Simulation summary

Cs2OsO4 (space group Cmc2_1) by DFT-r2SCAN => volume per atom 24.3 Å^3/atom
Ba3Ir4Si4 (space group I-43m) by DFT-PBEsol => ΔH_f -0.67 eV atom⁻¹
Hf3PdPt2Sn3 (space group P3m1) by r2SCAN+rVV10 => magnetic moment 0.00 μB/atom
indium(II) sulfide (space group Pnnm), element: In by PBEsol, harmonic => DFT-PBEsol per-axis ⟨u²⟩^(1/2) of In at T = 298 K 0.118 Å
CuScS2 (space group Pnma) by DD-r2SCANH with spin-orbit coupling => smallest vertical gap relative to the band gap E_g, both from DD-r2SCANH 0.22 eV
TiWTc2 (space group I4/mmm) by DFT-r2SCAN => volume per atom 14.9 Å^3/atom
CsAsSe2 (space group C2/m) by DFT-HSE06 => ΔH_f -0.68 eV atom⁻¹
NaMg2In (space group Fm-3m) by a learned potential, harmonic, on a structure that the potential relaxed and DFT didn't => wavenumber of the lowest-lying q = 0 optical phonon computed with an ML potential (negative for an unstable mode) 126 cm⁻¹, MLIP highest zone-center phonon frequency without the non-analytical correction 218 cm⁻¹, minimum phonon frequency over cell-doubling q-points with a machine-learned interatomic potential (negative values denote imaginary frequencies) 49 cm⁻¹, most negative phonon frequency (MLIP, 0 if no imaginary modes) 0 cm⁻¹, phonon ω_max (MLIP) 238 cm⁻¹, ⟨ω_ph⟩ (ML potential) 146 cm⁻¹
Sc3AgN (space group Pm-3m) by DFT-r2SCAN => volume per atom 17.3 Å^3/atom
Li5N2H (space group Imm2) by DFT-r2SCAN => theoretical density 1.22 g/cc, decomposition energy (negative if stable) 117 meV/atom
HfPdAu2 (space group I4/mmm) by DFT-r2SCAN => magnetic moment 0.00 μB/atom
BaMgSn (space group P4/nmm) by r2SCAN with spin-orbit coupling => E_g (r2SCAN+SOC) 0.00 eV, r2SCAN topological gap 0.00 eV
PbLaO2I (space group Cmcm) by DFT-HSE06 => ion-clamped dielectric constant 4.82, frequency of the lowest Γ-point optical mode 50 cm⁻¹, frequency of the highest optical mode at the Γ point (LO–TO splitting included) 539 cm⁻¹
La5RhCuAl (space group Amm2) by DFT-PBE => ΔH_f -0.29 eV atom⁻¹
BiInTe3 (space group R3m) by r2SCAN+rVV10 => lowest optic-mode frequency ω_opt,min 15 cm⁻¹, frequency of the highest optical mode at the Γ point (LO–TO splitting included) 206 cm⁻¹
SrCaPt (space group Pnma) by DFT-HSE06 => magnetic moment 0.00 μB/atom
SrGa2Sn4 (space group Pm) by DFT-HSE06 => volume per atom 29.9 Å^3/atom
LuYTe6 (space group Amm2) by r2SCAN+rVV10 => flat-surface absorptance averaged over the solar spectrum 42 %, plasmonic figure of merit −ε′/ε″ at 633 nm 1.20, optical reflectivity at a wavelength of 633 nm 65 %, daylight transmittance at a film thickness of 10 nm 72 %, difference in reflectivity between polarization directions at a wavelength of 633 nm 57 points
rubidium fluosilicate (space group Fm-3m) by DFT-r2SCAN (remark: without LO-TO splitting) => maximum zone-center phonon frequency (no LO-TO splitting) 725 cm⁻¹ [experiment: highest zone-centre phonon 732 cm⁻¹ (powder, infrared absorption in Nujol mull)]
Li2HgSCl2 (space group Cmc2_1) by r2SCAN+rVV10 => largest squared coupling factor of the longitudinal thickness mode 5.4 %, piezoelectric charge coefficient d_33 along the direction of its maximum 9.8 pC/N, maximum longitudinal piezoelectric constant e_33 0.45 C/m², largest transverse piezoelectric stress coefficient e31,f of a film clamped in plane 0.27 C/m², maximum longitudinal piezoelectric voltage coefficient 136.6 mV m/N, maximum piezoelectric energy-harvesting FOM (e31,f)²/(ε_0ε_r) 1.3 GPa
LiTi2WIn2 (space group P4/mmm) by DFT-r2SCAN (remark: the magnetic order is undecided) => magnetic moment 0.04 μB/atom
TaO2I2 (space group I4/mmm) by DFT-PBE => volume per atom 29.1 Å^3/atom
BaAg2GeS4 (space group I-42m) by DFT-r2SCAN (remark: without LO-TO splitting) => maximum zone-center phonon frequency (no LO-TO splitting) 389 cm⁻¹
CsRbAu (space group Cmcm) by DFT-r2SCAN => width of the transparency window above the lowest plasmon 0.00 eV, hyperbolic bandwidth 0.00 eV, C* (CIE L*C*h) 17, L* 44, colour coordinate a* 13, color coordinate b* -10
Li3GaGeO5 (space group Pna2_1) by DD-r2SCANH with spin-orbit coupling => theoretical band gap 7.22 eV
Rb2K(TeO3)F (space group Cm), wavelength: 1064 by at 1064 nm, r2SCAN carried to HSE06's gap by Miller's rule => d_eff (1064 nm, best phase-matching direction) 0.77 pm/V, NLO FOM d²/n³ (phase-matched, 1064 nm) 0.149 pm²/V², Kurtz–Perry effective NLO coefficient d_KP at a fundamental wavelength of 1064 nm 0.64 pm/V, largest second-harmonic d coefficient for all-parallel polarisations at a fundamental wavelength of 1064 nm 0.97 pm/V
Li3UO4 (space group I4/mmm) by DFT-r2SCAN => magnetic moment 0.00 μB/atom
CaMg2Ag (space group Cmcm), wavelength: 350, thickness: 10 by PBEsol, from the optical spectrum => Drude plasma frequency 4.91 eV
Ir2Pt3Al2P (space group P-42m) by DFT-r2SCAN => rms Fermi velocity 2.72 10⁵ m/s
BaPd8P (space group Fm-3m) by DFT-PBEsol => theoretical density 8.93 g/cc, N(E_F) 1.16 per eV per atom
TcRh3 (space group P-3m1) by DFT-PBEsol => resistivity of a square wire of width 8 nm at 300 K 12.3 μΩ·cm
antiperovskite Cr3PtN by DFT-PBE => theoretical density 10.42 g/cc, decomposition energy (negative if stable) -15 meV/atom, atomization energy per atom 5.02 eV atom⁻¹, N(E_F) 0.83 per eV per atom